Zr3Sc3Ru2Pt4 (I4/mmm) / MACE-MPA-0 (machine-learned potential) / bulk modulus 151 GPa
MoP (P-6m2) / r2SCAN meta-GGA / bulk modulus 230 GPa [lab value: bulk modulus 213 GPa (WC-type hexagonal, powder, 300 K, high-pressure synchrotron XRD)]
Ti2TaW3 (P3m1) / DFT (PBEsol) / bulk modulus 224 GPa
Al2S2Se (I41md) / PET-MAD-S 1.6 (machine-learned potential) / bulk modulus 32 GPa
RbHgScF6 (P312) / HISS+SOC / bulk modulus 27 GPa
SnSi3GeO9 (C2) / MACE-MPA-0 (machine-learned potential) / bulk modulus 92 GPa
La2HfZn3In6 (C2/m) / DFT (PBEsol) / bulk modulus 69 GPa
Ti2NiB2 (P4/mbm) / SevenNet-0 (machine-learned potential) / bulk modulus 233 GPa
Ti2PtAgAl2 (P-6m2) / PET-OMAD-S (machine-learned potential) / bulk modulus 139 GPa
Nb3CoAl3Ga2 (P-62m) / DFT (PBEsol) / bulk modulus 157 GPa
Hf5Co (P4/mmm) / HSE06 hybrid DFT / bulk modulus 120 GPa
BaNi2Ge2O7 (I4/mmm) / rigid-ion Morse (force field) (remark: not the ground state) / bulk modulus 195 GPa
HfZr3Zn2In2 (I4mm) / DFT (PBEsol) / bulk modulus 109 GPa
Sc6YBiO12 (R-3) / DFT (PBEsol) / bulk modulus 155 GPa
MgCdZn3O5 (R3m) / DFT (PBEsol) / bulk modulus 128 GPa
CsRbK2I4 (P2/m) / HSE06 hybrid DFT / bulk modulus 10 GPa
AgCuAl2 (I-4m2) / DFT (PBEsol) / bulk modulus 112 GPa
barium azide (Fddd) / PET-MAD-S 1.6 (machine-learned potential) / bulk modulus 34 GPa [lab value: BaN6 (P21/m): bulk modulus 42 GPa]
ZrAuAg4 (P6/mmm) / DFT (PBEsol) / bulk modulus 130 GPa
La2AgSi (Pmmm) / MACE-MPA-0 (machine-learned potential) (remark: doubtful: it relaxed to a cell whose proportions differ from the given one's by over 8%) / bulk modulus 51 GPa
CaMgSn2O6 (Imm2) / DFT (PBEsol) / bulk modulus 164 GPa
Sr8CoIrAu2 (I4/mmm) / SevenNet-0 (machine-learned potential) / bulk modulus 25 GPa
Ca2AuAg (P4/mmm) / PET-OMAD-S (machine-learned potential) / bulk modulus 48 GPa
CoNiRu4 (P4/mmm) / MACE-MPA-0 (machine-learned potential) / bulk modulus 250 GPa